{"formula": "BiSbTe3", "sg": "R3m", "xc": "PBE+D3(BJ)", "a-axis lattice constant [Å]": 4.330, "unit-cell parameter c [Å]": 30.04, "theoretical density [g/cc]": 7.287, "average distance from each atom to its closest neighbor [Å]": 3.063, "minimum distance from Sb to its nearest neighbors [Å]": 3.013, "maximum distance from Sb to its first-shell neighbors [Å]": 3.161}
{"formula": "silicon", "sg": "C2/m, monoclinic", "xc": "GGA-PBEsol", "minimum distance from Si to its nearest neighbors [Å]": 2.318, "maximum distance from Si to its first-shell neighbors [Å]": 2.410}
{"formula": "Heusler InAg₂Li", "xc": "PET-OMat-S (machine-learned potential)", "atomic volume [Å3/atom]": 18.4, "measured": "volume 17.72 Å³/atom (diffraction)"}
{"formula": "CrCoBr4", "sg": "Cmmm", "case": "at 6 GPa", "xc": "r²SCAN", "DOS near EF (about ±0.2 eV) [states/eV per atom]": 0.405, "spin polarization near the Fermi level [%]": 100, "maximum local spin moment [μ_B]": 3.130}
{"formula": "VNb2TaO8", "sg": "P2/m", "xc": "GGA-PBE", "remark": "doubtful", "net magnetization [μB per atom]": 0.00}
{"formula": "MgZn2O3", "sg": "P3m1", "case": "+1.5% biaxial strain in the (0001) plane", "xc": "GGA-PBE", "atomic volume [Å3/atom]": 12.5}
{"formula": "Cd₆S₅Se", "sg": "P3m1, trigonal", "xc": "HSE06@PBE", "calculated VBM–CBM gap [eV]": 1.71}
{"formula": "hcp Ru", "sg": "P63/mmc", "case": "at 2.5 GPa", "xc": "SevenNet-0 (machine-learned potential)", "atomic volume [Å3/atom]": 13.8, "measured": "Ru (P63/mmc) at ambient pressure: volume 13.55 Å³/atom (diffraction)"}
{"formula": "zirconium titanate", "sg": "Cmmm, orthorhombic", "case": "(001) plane strained biaxially by +0.5%", "xc": "GGA-PBEsol", "maximum distance from Ti to its first-shell neighbors [Å]": 1.992, "strain component in the direction normal to (001) [%]": -0.332}
{"formula": "Al₂InScN₄", "sg": "P3m1, trigonal", "xc": "GGA-PBE", "average electronic part of the relative permittivity": 5.877, "static refractive index n(0) averaged over directions": 2.424}
{"formula": "GeSb2Se2Te2", "case": "sheet, +1.5% biaxial strain in its plane", "xc": "GGA-PBE", "direction-averaged hole mass mh (harmonic mean) [m_e]": 2.883}
{"formula": "NbTaO₄", "sg": "I4₁md, tetragonal", "xc": "PET-OMat-S (machine-learned potential)", "C44 [GPa]": 87.18, "VRH Poisson's ratio": 0.308, "vL (polycrystal) [km/s]": 6.992, "transverse elastic wave velocity in the polycrystal [km/s]": 3.680, "Debye temperature derived from elastic moduli [K]": 532.2}